Computed values

BaSrHf2O6 (#123); PET-OMAD-S (machine-learned potential); V/N 14.0 Å³/atom
CsRbPb2I6 (P4/mmm); DFT-PBEsol; V/N 48.5 Å³/atom
Cd2Mg3S3Se2 (#160); MACE-MPA-0 (machine-learned potential); V/N 26.0 Å³/atom
Pb2NiGe2O7 (#18); PBE+U; V/N 15.8 Å³/atom
Zr3Mo4CrN8 (#156); PET-OMat-S (machine-learned potential); V/N 10.8 Å³/atom
Zn4SeTe3 (R3m), +1.5% uniaxial strain along [0001]; Stillinger-Weber (force field); V/N 27.1 Å³/atom
Hf3SnO8 (#38); DFT-PBE; V/N 11.4 Å³/atom
Al2TeSe (#8); PET-OMat-S+D3(BJ) (machine-learned potential); V/N 27.6 Å³/atom
CoNi3 (#139); MACE-MPA-0 (machine-learned potential); V/N 11.0 Å³/atom
GeSiC2 (#160); PET-OMAD-S (machine-learned potential); V/N 11.5 Å³/atom
Ca2LiGe (#216); PET-OMAD-S (machine-learned potential); V/N 22.9 Å³/atom
NaCl-type magnesium telluride; DFT-PBE; V/N 26.7 Å³/atom; vs measured: MgTe (P63mc): volume = 33.00 Å³/atom (diffraction)
GeSi3O8 (#12), +0.5% isotropic strain within the (100) plane; rigid-ion Morse (force field); V/N 8.7 Å³/atom
In4GaSb5 (#8), +2.4% isotropic strain within the (001) plane; SevenNet-l3i5 (machine-learned potential); V/N 36.0 Å³/atom
Rb2CdSeSO6 (R-3m), R-3m order with 0% unlike pairs; DFT-PBEsol; V/N 16.4 Å³/atom
carbon (C) (#227); DFT-PBEsol; V/N 5.6 Å³/atom; vs measured: volume = 5.67 Å³/atom (323 K, diffraction)
Y6SiC2Pb (#123); DFT (LDA); V/N 21.6 Å³/atom
CuTlSSe (#25); DFT-PBEsol; V/N 23.5 Å³/atom
Li2PtGa (#216); SevenNet-0 (machine-learned potential); V/N 14.1 Å³/atom; vs measured: volume = 13.97 Å³/atom (diffraction)
NaInClI (R3m), at 2 GPa; DFT-PBE; V/N 30.3 Å³/atom
TiTa2IrCo8 (#8), +1% isotropic strain within the (001) plane; PET-OMat-S (machine-learned potential); V/N 12.4 Å³/atom
Mg4CdZnO6 (#10), under 12 GPa; DFT-PBEsol; V/N 9.4 Å³/atom
Ga6PN5 (#157), +1.5% isotropic strain within the (0001) plane; MACE-MPA-0 (machine-learned potential); V/N 13.3 Å³/atom
HfAsI (#156), +2% isotropic strain within the (0001) plane; PBE+D3(BJ); V/N 28.1 Å³/atom
Sn2CTe6 (C222); DFT (r2SCAN); V/N 43.8 Å³/atom
Zn2Al2O5 (#194), -2% isotropic strain within the (10-10) plane; SevenNet-l3i5 (machine-learned potential); V/N 10.4 Å³/atom
LiScS2 (#187); PET-MAD-S 1.6 (machine-learned potential); V/N 20.9 Å³/atom
hexagonal lanthanum sesquioxide (#164), -3% isotropic strain within the (0001) plane; DFT (r2SCAN); V/N 16.0 Å³/atom; vs measured: unstrained La2O3 (Ia-3): volume = 18.62 Å³/atom (diffraction)
BaZnSe2 (#156), under 1.5 GPa; PET-MAD-S 1.6 (machine-learned potential); V/N 32.0 Å³/atom
Li4Au2GaPb (#160); PET-OMAD-S (machine-learned potential); V/N 16.2 Å³/atom
Pb2SnS2Se (#44); DFT-PBEsol; V/N 25.8 Å³/atom
GeBi2Se2Te2 (#119); DFT-PBEsol; V/N 30.2 Å³/atom